Computed values

MgO in P63/mmc; DFT-LDA (remark: doubtful: it relaxed to a cell whose proportions differ from the given one's by over 8%); average volume per atom: 16.1 Å3/atom [measured: MgO (Fm-3m): volume 9.35 Å³/atom (300 K, diffraction)]
YScSi2O7 in C2, -0.5% biaxial strain in the (001) plane; PET-OMAD-S (machine-learned potential); average volume per atom: 12.1 Å3/atom
γ-iron; DFT (PBEsol) (remark: not the ground state; doubtful); average volume per atom: 9.8 Å3/atom [measured: volume 11.58 Å³/atom (diffraction)]
cubic perovskite AlBiO3, at p = 6 GPa; PET-MAD-S 1.6 (machine-learned potential); average volume per atom: 10.3 Å3/atom
tetragonal tungstic oxide in P4/nmm, tetragonal; DFT (PBE); average volume per atom: 14.3 Å3/atom [measured: volume 13.83 Å³/atom (diffraction)]
GeGa2Te4 in I-4m2; DFT (PBEsol); average volume per atom: 26.5 Å3/atom
Nb5VN3 in Cm, -1.5% biaxial strain in the (001) plane; DFT (PBE); average volume per atom: 12.8 Å3/atom
intermetallic Hf2Nb in P-3m1, trigonal; DFT (PBE); average volume per atom: 21.3 Å3/atom
MoSeTe in P3m1, trigonal; DFT-LDA; average volume per atom: 22.1 Å3/atom
Ba2YNbO6 in Fm-3m; DFT (PBE); average volume per atom: 15.5 Å3/atom [measured: volume 14.99 Å³/atom (diffraction)]
SbGa5As6 in P31m, trigonal; PET-MAD-S 1.6 (machine-learned potential); average volume per atom: 24.7 Å3/atom
BaAl2ZrO6 in R32, at 4.5 GPa; PET-OMAD-S (machine-learned potential); average volume per atom: 10.5 Å3/atom
ordered Ge1.5Si1.5N4 in P31c, trigonal, ε_biax = +3% in the (0001) plane; DFT (PBEsol); average volume per atom: 11.9 Å3/atom
ruthenium cobalt nickel silicide RuCo2NiSi8 in Cmmm, orthorhombic, ε_biax = +2% in the (001) plane; GFN1-xTB (tight binding) (remark: doubtful: it relaxed to a cell whose proportions differ from the given one's by over 8%); average volume per atom: 15.0 Å3/atom
intermetallic MnPdCo2Ni4 in Pmm2, orthorhombic; PET-OMat-S (machine-learned potential); average volume per atom: 11.6 Å3/atom
gray tin (tin); GFN1-xTB (tight binding); average volume per atom: 34.4 Å3/atom [measured: volume 34.19 Å³/atom (diffraction)]
GaIn3N2As2 in P-4m2, tetragonal; DFT (PBEsol); average volume per atom: 19.9 Å3/atom
PbSi5N8 in Pm, monoclinic; PET-MAD-S 1.6 (machine-learned potential); average volume per atom: 11.4 Å3/atom
millerite (nickel monosulfide) in R3m, rhombohedral; DFT (PBEsol); average volume per atom: 13.2 Å3/atom [measured: volume 13.96 Å³/atom (diffraction)]
Sr4SbNbS8 in C2/m, monoclinic; DFT (PBE); average volume per atom: 26.6 Å3/atom
hafnium zirconium niobium nitride HfZr4NbN6 in Cm, monoclinic; r2SCAN meta-GGA; average volume per atom: 11.7 Å3/atom
ScInAlN3 in P3m1, -1.5% biaxial strain in the (10-10) plane; DFT-LDA; average volume per atom: 10.3 Å3/atom
intermetallic FeCuPdNi in Pmm2, orthorhombic; EAM (force field); average volume per atom: 12.5 Å3/atom
indium silver oxide In3Ag5O4 in Cm, monoclinic; rev-vdW-DF2; average volume per atom: 19.3 Å3/atom